Formula  Symmetry  System  experimental value  Functional  Calculated band gap [eV]
1T-stannic selenide  -  2D slab, 2 ML  bulk SnSe2 (1T layered hexagonal (trigonal), P-3m1): band gap 1.0 eV (optical absorption)  HSE06  1.3
rhombohedral graphite (C)  R-3m  sheet, 2 layers  C (graphene): band gap 0.5 eV (monolayer, film, epitaxial layer periodically bonded to SiC substrate, grown at 1360 C; not free-standing graphene, angle-resolved photoemission)  HSE03  0.0
TaVO5  P21/m  (010) surface, 7.4 Å film  -  HSE06  3.1
YP  Fm-3m  (001) surface, 11.2 Å film  bulk YP (Fm-3m): band gap 1.0 eV  LDA  0.0
tetragonal zinc tin antimonide(001) surface  P-4m2, no. 115  film 18.8 angstroms in thickness  bulk ZnSnSb2 (I-42d): band gap 0.4 eV  PBE+D3(BJ)  0.0
monoclinic palladium diantimonide(001) surface  C2/c, no. 15  film 9.0 angstroms in thickness  bulk PdSb2 (Pa-3): band gap 0 eV (a metal, no gap)  HSE03  0.0
cubic Ba3NAs  Pm-3m, no. 221  -  -  PBEsol  0.0
indium mononitride(11-20) surface  -  film 9.0 angstroms in thickness  bulk InN (P63mc): band gap 0.7 eV (approximate)  B3LYP  1.4